WMo<sub>3</sub>S<sub>4</sub>Te<sub>4</sub> [Pm, no. 6], (001) plane strained biaxially by -1.5% / HSE06@PBE / computed band gap: 1.1 eV
InBPAs [Pmm2, no. 25] / r2SCAN / volume: 19 Å³ per atom
InCuGa<sub>2</sub>O<sub>4</sub> [P-6m2, no. 187], (10-10) plane strained biaxially by +0.8% / PBEsol / volume: 12 Å³ per atom
Re<sub>4</sub>S<sub>5</sub>Se<sub>3</sub> [Pm, no. 6], (001) plane strained biaxially by -1.5% / optB88-vdW / density of states within about 0.4 eV of the Fermi level: 0.276 states/eV per atom
MnCoPd6 [P4/mmm] / PBEsol / net magnetic moment: 0.9 μB per atom
PdCo [P-3m1, no. 164], (0001) plane strained biaxially by -3% / MEAM (force field) (remark: not the ground state) / volume: 13 Å³ per atom
GaAl2P3 [P3m1] / LDA / hole mass (harmonic mean over directions): 0.273 m_e
InGa<sub>4</sub>Sb<sub>5</sub> [I-4, no. 82] / r2SCAN / hole mass (harmonic mean over directions): 0.054 m_e
BaMnPAs [I4/mmm, no. 139], (110) plane strained biaxially by +0.8% / PBEsol / net magnetic moment: 0.0 μB per atom
Pb<sub>3</sub>CdS<sub>4</sub> [R-3m, no. 166], constrained to the Pb<sub>3</sub>CdSe<sub>4</sub> lattice / LAK / computed smallest direct gap: 1.452 eV
Ca2ZnO3 [Immm] / PBE / volume: 13 Å³ per atom
Y3Al2 [P42/mnm], +2.4% uniaxial strain along [001], other dimensions held / SevenNet-l3i5 (machine-learned potential) (remark: doubtful: this method may have relaxed the cell to another structure than the given one) / energy relative to the unstrained cell: 0.603 meV/atom / uniaxial stress, positive in tension: -0.150 GPa
9R Li [R-3m, no. 166] / LDA / volume: 19 Å³ per atom [experiment: volume = 21.06 Å³/atom (20 K, diffraction)]
PbBr<sub>2</sub> [Cmce, no. 64], (001) plane strained biaxially by +1% / r²SCAN+rVV10 / lattice constant a: 4.503 Å / lattice constant b: 7.601 Å / lattice constant c: 12.75 Å / density: 5.588 g/cm³ / mean distance to the nearest neighbour: 3.043 Å / shortest distance from Br to its first shell of neighbours: 3.043 Å [experiment: unstrained PbBr2 (Pnma): density = 6.68 g/cm³]
AlBSb2 [R3m], +2.25% biaxial strain in the (0001) plane, other dimensions held / PET-MAD-S 1.6 (machine-learned potential) / energy relative to the unstrained cell: 10.46 meV/atom / mean in-plane stress, positive in tension: 3.001 GPa
GaAlAs<sub>2</sub> [P3m1, no. 156] / HSE06@PBE / computed band gap: 1.6 eV
Mn<sub>2</sub>SSe [C222, no. 21] / PBE / largest spin moment on one atom: 4.051 μB
beta-tridymite SiO2 [P63/mmc], -2% biaxial strain in the (11-20) plane / PBE+D3(BJ) / mean electron effective mass: 1.16 electron masses [experiment: SiO2 (amorphous): electron mass = 0.5 m_e (film, tunnelling effective mass, thermally grown thin oxide, Fowler-Nordheim tunnelling)]
BiRuO<sub>3</sub> [P4mm, no. 99] / rev-vdW-DF2 / lattice constant a: 4.069 Å / lattice constant c: 3.879 Å / density: 9.259 g/cm³ / mean distance to the nearest neighbour: 2.073 Å
WS2 [P63/mmc], -1.2% uniaxial strain along [11-20] / optB86b-vdW / computed band gap: 0.9 eV [experiment: unstrained WS2 (P63/mmc): band gap = 1.4 eV (indirect, bulk)]
HfZr<sub>4</sub>N<sub>5</sub> [Immm, no. 71] / r2SCAN / volume: 12 Å³ per atom
PdNiP [P-62m, no. 189] / PBEsol / density of states within about 0.2 eV of the Fermi level: 0.628 states/eV per atom
PbCaZr<sub>2</sub>O<sub>6</sub> [P4/mmm, no. 123] / PBEsol / volume: 14 Å³ per atom
Mg<sub>2</sub>GeCoO<sub>4</sub> [R3m, no. 160] / AM05 / density of states within about 0.2 eV of the Fermi level: 0.466 states/eV per atom / spin polarisation near the Fermi level: -99.99 % / largest spin moment on one atom: 2.498 μB
Cd<sub>2</sub>SeTe [R3m, no. 160] / bond-order (force field) / volume: 31 Å³ per atom
rutile TiO<sub>2</sub>, (001) plane strained biaxially by -1% / GW (G0W0@PBE) / computed band gap: 3.2 eV [experiment: unstrained TiO2 (rutile, P42/mnm): band gap = 3.0 eV]
GaAlP2 [P3m1] / revPBE / shear modulus (Hill average): 46.39 GPa / Young's modulus (Hill average): 116.0 GPa / elastic constant C11: 145.4 GPa / elastic constant C12: 50.12 GPa / elastic constant C13: 35.10 GPa
CoNi [R-3m, no. 166] / PBEsol / volume: 10 Å³ per atom
ZrNiSi<sub>2</sub> [Pmn2<sub>1</sub>, no. 31], (001) plane strained biaxially by +1.6% / PBE+rVV10L / density of states within about 0.2 eV of the Fermi level: 0.287 states/eV per atom
NaMn<sub>2</sub>InS<sub>4</sub> [I-42m, no. 121] / PBE / formation energy: -0.7 eV per atom
InHF<sub>2</sub> [P4/mmm, no. 123], (001) plane strained biaxially by -2.4% / PBEsol / mean electron effective mass: 0.29 electron masses
Pb<sub>2</sub>HfTiO<sub>6</sub> [P4mm, no. 99], under biaxial strain of +1.5% in the (100) plane, other dimensions fixed / r2SCAN / computed band gap: 2.8 eV